First-principles data

Compound & Symmetry & Case & Theory & Remark & Result & measured \\
\hline
AlGaNP & #156 & -2% (0001) biaxial strain & PET-OMat-S+D3(BJ) (machine-learned potential) & - & energy relative to the unstrained cell 7.684 meV/atom; mean in-plane stress, positive in tension -4.141 GPa & - \\
sodium lithium magnesium fluoride (NaLiMg$_{2}$F$_{6}$) & #38 & pressure: 10 GPa & LDA & - & mean electron mass 0.58 electron masses & - \\
GePd$_{2}$Si & #11 & - & MACE-MPA-0 (machine-learned potential) & - & energy of formation -0.50 eV per atom & - \\
nickel telluride (NiTe$_{2}$) & #205 & - & PET-OMat-S (machine-learned potential) & doubtful: it includes the strain energy of another functional's geometry & energy of formation -0.18 eV per atom & NiTe2 (P-3m1): formation enthalpy = -21 kcal/mol, or -0.304 eV/atom (298 K) \\
indium aluminum phosphide (In$_{3}$AlP$_{4}$) & #24 & - & RPBE & - & volume 25.7 Å³ per atom & - \\
lanthanum lutetium oxide (LaLuO$_{3}$) & #167 & - & r²SCAN & without LO-TO splitting & top optical phonon 663 cm⁻¹ & - \\
Al$_{2}$Ga$_{2}$N$_{3}$P & #8 & uniaxially strained by +1.2% along [010] & GGA-PBE & - & lattice constant a 12.30 Å; lattice constant b 3.396 Å; lattice constant c 5.777 Å; density 4.097 g/cm³; mean distance to the nearest neighbour 1.993 Å; shortest distance from Ga to its first shell of neighbours 2.011 Å & - \\
CdZnTe2 & P3m1 & - & Stillinger-Weber (force field) & - & bulk modulus 48 GPa & - \\
Rh & Fm-3m & - & GGA-PBEsol & - & density of states within about 0.2 eV of the Fermi level 1.291 states/eV per atom; mean Fermi velocity 6.163 10⁵ m/s; shear modulus (Hill average) 177.4 GPa; Young's modulus (Hill average) 444.1 GPa; elastic constant C11 475.0 GPa; elastic constant C12 209.6 GPa & shear modulus = 147 GPa (fcc), Young's modulus = 386.4 GPa (fcc), C11 = 413 GPa (fcc, 300 K), C12 = 194 GPa (fcc, 300 K) \\
ZnTlGaO4 & R3m & - & PBE0 & - & calculated band gap 2.43 eV & - \\
calcium beryllium arsenide (CaBe$_{2}$As$_{2}$) & #164 & uniaxially strained by -1% along [0001] & PET-OMAD-S+D3(BJ) (machine-learned potential) & - & energy relative to the unstrained cell 0.772 meV/atom; uniaxial stress, positive in tension -1.443 GPa & - \\
CdSSeSn & #123 & pressure: 2 GPa & LDA & - & volume 21.9 Å³ per atom & - \\
Co-Pt-Al compound CoPtAl$_{2}$ & #123 & -1% (001) biaxial strain & GGA-PBE & - & density of states within about 0.2 eV of the Fermi level 0.346 states/eV per atom; mean Fermi velocity 6.424 10⁵ m/s; spin polarisation near the Fermi level 17.22 %; largest spin moment on one atom 0.793 μB; energy relative to the unstrained cell 1.569 meV/atom; mean in-plane stress, positive in tension -1.803 GPa & - \\
C$_{2}$HfSi & #186 & constrained to the TiSiC$_{2}$ lattice & GGA-PBEsol & doubtful & static permittivity 17.1 & - \\
magnesium chromium oxide (MgCr$_{2}$O$_{4}$) & #141 & - & PBEsol+U & - & net moment 0.00 μB per atom & - \\
strontium lead ruthenium oxide (SrPbRu$_{2}$O$_{6}$) & #51 & ordered Pmma structure with 67% unlike-atom pairs & GGA-PBEsol & doubtful: it includes the strain energy of another functional's geometry & energy relative to the Imm2 order 2.682 meV/atom & - \\
NaCl-type BrNa & - & uniaxially strained by +3% along [001] & GGA-PBE & - & density 3.072 g/cm³; mean distance to the nearest neighbour 2.995 Å; shortest distance from Na to its first shell of neighbours 2.995 Å; longest distance from Na to its first shell of neighbours 3.101 Å; mean transverse strain -0.551 % & unstrained BrNa (cubic, Fm-3m): density = 3.203 g/cm³ (298 K) \\
cadmium manganese sulfide (Cd$_{4}$MnS$_{5}$) & #160 & -3% (0001) biaxial strain & LDA & - & volume 22.5 Å³ per atom & - \\
chromium germanide (Cr$_{3}$Ge) & #221 & -0.75% (111) biaxial strain & GGA-PBEsol & - & lattice constant a 3.609 Å; density 8.080 g/cm³; mean distance to the nearest neighbour 2.538 Å; shortest distance from Cr to its first shell of neighbours 2.538 Å; longest distance from Cr to its first shell of neighbours 2.565 Å; strain normal to the (111) plane 0.855 % & unstrained Cr3Ge (cubic, Pm-3n): density = 7.68 g/cm³ \\
AsIMg$_{2}$ & #160 & - & PET-MAD-S 1.6 (machine-learned potential) & - & lowest optical phonon at the zone centre (negative if imaginary) 35.07 cm⁻¹ & - \\
Li-Mg compound LiMg$_{7}$ & #187 & -0.5% (0001) biaxial strain & MEAM (force field) & - & energy relative to the unstrained cell 0.241 meV/atom; mean in-plane stress, positive in tension -0.343 GPa & - \\
rubidium magnesium fluoride (RbMgF$_{3}$) & #221 & constrained to the CsMgF$_{3}$ lattice & GW (G₀W₀@PBE) & - & calculated band gap 10.55 eV & - \\
ZrF4 & P2/c & - & r²SCAN+D3(BJ) & - & volume 12.0 Å³ per atom & ZrF4 (P42/m): volume = 12.04 Å³/atom (293 K, diffraction) \\
magnesium zinc oxide (MgZnO$_{2}$) & #26 & - & SevenNet-0 (machine-learned potential) & - & volume 12.3 Å³ per atom & - \\